{"compound": "calcite-type ScBO3", "space_group": "R-3c", "system": "at 6 GPa", "method": "RPBE", "average volume per atom [A^3/atom]": 10.1, "measured": "ScBO3 (R-3c) at ambient pressure: volume 9.93 Å³/atom (diffraction)"}
{"compound": "2H-gallium(III) antimonide", "method": "PET-OMat-S+D3(BJ) (machine-learned potential)", "average volume per atom [A^3/atom]": 28.8}
{"compound": "rhombohedral MgAl", "space_group": "R-3m, no. 166", "system": "+1.5% uniaxial strain along [1-100]", "method": "PET-OMat-S (machine-learned potential)", "average volume per atom [A^3/atom]": 19.6}
{"compound": "hexagonal ordered W0.75Mo0.25S2", "space_group": "P-6m2, no. 187", "method": "vdW-DF-cx", "average volume per atom [A^3/atom]": 17.7}
{"compound": "MgY2Te4", "space_group": "P-6m2", "system": "+2% biaxial strain in the (0001) plane", "method": "r2SCAN", "average volume per atom [A^3/atom]": 41.6}
{"compound": "BaSnZr2O6", "space_group": "Pmm2", "method": "PET-MAD-S 1.6 (machine-learned potential)", "average volume per atom [A^3/atom]": 14.8}
{"compound": "CuCo2O4", "space_group": "Fd-3m", "system": "+1.6% biaxial strain in the (001) plane", "method": "PET-OMat-S (machine-learned potential)", "average volume per atom [A^3/atom]": 9.6}
{"compound": "orthorhombic TiVN2", "space_group": "Pmm2, no. 25", "method": "PBEsol", "average volume per atom [A^3/atom]": 8.9}
{"compound": "hexagonal NiBNP", "space_group": "P-6m2, no. 187", "method": "rev-vdW-DF2", "average volume per atom [A^3/atom]": 13.7}
{"compound": "alpha-NaAlO2", "space_group": "R-3m", "system": "-0.5% uniaxial strain along [1-100]", "method": "PET-OMat-S (machine-learned potential)", "average volume per atom [A^3/atom]": 9.7}
{"compound": "orthorhombic PbMgCdSn2S5", "space_group": "Amm2, no. 38", "method": "PET-MAD-S 1.6 (machine-learned potential)", "average volume per atom [A^3/atom]": 23.2}
{"compound": "tetragonal Ti2Ru4RhAl3", "space_group": "P4mm, no. 99", "system": "-2.25% biaxial strain in the (110) plane", "method": "PET-OMAD-S (machine-learned potential)", "average volume per atom [A^3/atom]": 13.2}